Calculated properties

With DFT-PBEsol, we obtain for ordered Ge₀.₄Si₀.₆ [Cm] (under biaxial strain of -2% in the (010) plane) a lattice constant a of 12.71 angstrom, a b-axis lattice constant of 3.959 angstrom, a cell length c of 9.391 angstrom, a density of 3.708 g/cm3, a mean nearest-neighbour distance of 2.345 angstrom and a minimum first-shell distance around Si of 2.317 angstrom. With DFT-PBEsol, we obtain for Cu2In3 [C2/m] a lattice constant a of 5.598 angstrom, a b-axis lattice constant of 3.208 angstrom, a cell length c of 10.70 angstrom, a density of 8.267 g/cm3, a mean nearest-neighbour distance of 2.711 angstrom and a conventional unit-cell parameter β of 99.77 deg. With PET-MAD-S 1.6 (machine-learned potential), we obtain for Ba₄AlSn₃ [Pmm2] (under biaxial strain of +3.6% in the (001) plane) an E_strained − E_unstrained of 17.41 meV atom⁻¹ and a mean in-plane normal stress in the tension-positive convention of 1.896 GPa. With rev-vdW-DF2, we obtain for Sn₂Ge₂SeSTe₂ [Pm] (under biaxial strain of -1.5% in the (001) plane) (remark: doubtful) an E_strained − E_unstrained of 3.260 meV atom⁻¹. Calculations on ordered In₀.₅Ga₀.₅Sb [P3m1] (at 0.5 gigapascals) with PET-OMat-S (machine-learned potential) (remark: without LO-TO splitting) yield a maximum zone-center phonon frequency (no LO-TO splitting) of 193 cm^-1. With PET-OMAD-S (machine-learned potential), we obtain for Al2NP [R3m] (-0.5% uniaxial strain along [1-100]) a minimum optical phonon frequency ω_min at the Γ point (imaginary modes negative) of 162.2 cm^-1. With DFT-PBEsol, we obtain for Nd₂O₂Se [P3̄m1] a max. atomic spin moment ms of 2.831 μB. Calculations on MgSe [F-43m] (on the lattice of MgS) with DFT-PBE yield a GH of 9.73 GPa, a VRH-averaged elastic modulus E of 28.07 GPa, an elastic constant C11 of 86.36 GPa, an elastic constant C12 of 78.62 GPa and an elastic constant C44 of 17.71 GPa. Calculations on Pt2CdCoO4 [P2/m] with DFT-PBEsol yield a formation enthalpy of -0.67 eV/atom. Calculations on InBP₂ [R3m] with DFT-r2SCAN yield a volume per atom of 18.3 A^3/atom. With DFT-PBE, we obtain for NiPt [R3̄m] a formation enthalpy of -0.06 eV/atom. Experiment gives NiPt (P4/mmm) a formation enthalpy of -19 kJ/mol (298 K, calorimetry). Calculations on R8 Si [R-3] (+1% uniaxial strain along [0001], other dimensions held) with Stillinger-Weber (force field) yield an E_strained − E_unstrained of 0.728 meV atom⁻¹ and an axial stress under uniaxial loading (tensile positive) of 1.232 GPa. With DFT-PBEsol, we obtain for D022 NbAl₃ (+2.4% [001] uniaxial strain) an avg. transverse strain εT of -0.298 %. With DFT-PBEsol, we obtain for Ge3Si [P3m1] (-1.2% uniaxial strain along [1-100]) a lattice constant a of 3.928 angstrom, a cell length c of 13.07 angstrom, a density of 4.642 g/cm3, a mean nearest-neighbour distance of 2.414 angstrom, a minimum first-shell distance around Ge of 2.405 angstrom and a longest Ge bond length in the first coordination shell of 2.469 angstrom. With DFT-r2SCAN, we obtain for NbCoCu [Imma] a mean density of states in a window of roughly ±0.2 eV centred on EF of 0.929 states/eV per atom, a spin polarization near the Fermi level of 0.68 % and a max. atomic spin moment ms of 1.694 μB. Calculations on CdCuCl₄ [I4̄] with MACE-MPA-0 (machine-learned potential) yield a formation enthalpy of -0.88 eV/atom.